Simulation summary

crystal & space group & system & theory & remark & result & experimental value \\
\hline
Cu2Co & No. 12 & same cell size and shape as PtCu2 & PBE & - & electronic DOS in a window of about ±0.2 eV centered on the Fermi energy 1.009 states/eV per atom; spin polarization near the Fermi level -67.16 %; max. atomic spin moment ms 1.750 μ_B & - \\
Nb2TaC3 & No. 38 & - & RPBE & - & electronic DOS in a window of about ±0.2 eV centered on the Fermi energy 0.825 states/eV per atom & - \\
Cd2Mg & No. 12 & (001) biaxial strain, ε∥ = +2%, ε⊥ = 0 & PBE & - & electronic DOS in a window of about ±0.2 eV centered on the Fermi energy 0.300 states/eV per atom & - \\
B20 manganese monosilicide & No. 198 & (001) biaxial strain, ε∥ = +1%, ε⊥ = 0 & PBE & - & electronic DOS in a window of about ±0.2 eV centered on the Fermi energy 0.609 states/eV per atom; spin polarization near the Fermi level -52.83 %; max. atomic spin moment ms 1.033 μ_B & unstrained MnSi (B20, P213): ordered moment 0.4 μB (for Mn, approximate, low-temperature helical phase) \\
CdPbSSe & No. 25 & - & PBEsol & - & electronic DOS in a window of about ±0.2 eV centered on the Fermi energy 0.054 states/eV per atom & - \\
NbFeCa2O6 & No. 123 & - & PBE & - & electronic DOS in a window of about ±0.2 eV centered on the Fermi energy 0.293 states/eV per atom; spin polarization near the Fermi level -56.56 %; max. atomic spin moment ms 2.275 μ_B & - \\
Nb2Ta2CN3 & No. 139 & +3% biaxial strain parallel to (001) & r2SCAN & - & electronic DOS in a window of about ±0.2 eV centered on the Fermi energy 0.475 states/eV per atom; elastic strain energy 42.37 meV atom⁻¹; mean in-plane stress (negative in compression) 19.38 GPa & - \\
Zn6WTi & No. 123 & +1% biaxial strain parallel to (001) & LDA & - & electronic DOS in a window of about ±0.2 eV centered on the Fermi energy 0.360 states/eV per atom; elastic strain energy 1.800 meV atom⁻¹; mean in-plane stress (negative in compression) 2.261 GPa & - \\
NbSnBa2O6 & No. 123 & - & PBE & doubtful & electronic DOS in a window of about ±0.2 eV centered on the Fermi energy 0.102 states/eV per atom & - \\
Th2SbPTe2 & No. 115 & same cell size and shape as Th2AsPTe2 & PBEsol+SOC & - & electronic DOS in a window of about ±0.2 eV centered on the Fermi energy 0.356 states/eV per atom & - \\
ZrPt3Si3Ge & Pm & +2% biaxial strain in the (001) plane, other dimensions held & PBE & - & electronic DOS in a window of about ±0.2 eV centered on the Fermi energy 0.442 states/eV per atom & - \\
CdIn2HfO6 & P-6m2 & on the lattice of MgIn2HfO6 & PBE & - & electronic DOS in a window of about ±0.2 eV centered on the Fermi energy 0.112 states/eV per atom & - \\
cupric oxide & No. 64 & (001) biaxial strain, ε∥ = +2.4%, ε⊥ = 0 & rev-vdW-DF2 & - & electronic DOS in a window of about ±0.2 eV centered on the Fermi energy 0.787 states/eV per atom; elastic strain energy 9.216 meV atom⁻¹; mean in-plane stress (negative in compression) 5.736 GPa & - \\
KGeSbBr2 & P-6m2 & at 1.5 GPa & PBE & doubtful: the k-mesh, or the interpolation on it, may be too coarse & electronic DOS in a window of about ±0.2 eV centered on the Fermi energy 1.139 states/eV per atom & - \\
CrLaGe3 & No. 194 & +3% biaxial strain parallel to (11-20) & PBEsol & - & electronic DOS in a window of about ±0.2 eV centered on the Fermi energy 0.472 states/eV per atom; spin polarization near the Fermi level 16.64 %; max. atomic spin moment ms 2.207 μ_B & unstrained CrLaGe3 (P63/mmc): ordered moment 1.22 μB (for Cr, by neutron diffraction) \\
Mo3NbN4 & No. 10 & - & SCAN & - & electronic DOS in a window of about ±0.2 eV centered on the Fermi energy 0.467 states/eV per atom & - \\